First-principles data

At the HSE06+D3 level, brannerite-type magnesium metavanadate shows a theoretical electronic band gap of 4.31 eV.

According to HSEsol, α-Bi2O2(SeO3) has a theoretical electronic band gap of 4.11 eV.

According to DFT (PBEsol), pyrochlore-type lanthanum zirconate has an elastic modulus C33 of 279 GPa, an elastic modulus C44 of 91.6 GPa and an elastic modulus C66 of 91.6 GPa.

Measurements on RbBr (Fm-3m) find a highest zone-centre phonon of 88 cm⁻¹ (film, far-infrared transmission). According to revPBE+D3, rock-salt rubidium bromide [Fm-3m, cubic] (remark: without LO-TO splitting) has a maximum zone-center phonon frequency (no LO-TO splitting) of 84 1/cm.

Experiment gives Ga2O3 (C2/m) a smallest direct gap of 4.9 eV (β, ARPES). At the LC-ωPBE level, monoclinic gallium oxide (r2SCAN-optimized structure) shows a theoretical minimum direct energy gap of 9.76 eV.

When PtGe (Pnma) is measured, the formation enthalpy is -90.79 kJ/mol, or -0.4705 eV/atom (direct synthesis calorimetry). At the SCAN level, MnP-type PtGe [Pnma] shows a formation energy per atom of -0.61 eV atom⁻¹.

Experiment gives KMo3O9 (C2/m) a volume of 13.59 Å³/atom (diffraction). According to PBE0, potassium red bronze (KMo3O9) has a volume of 14.3 Å3/atom.

At the HSE06, corrected for spin-orbit coupling level, Ba3Bi2TeO9 [P-3c1, trigonal] shows a theoretical minimum direct energy gap of 2.39 eV.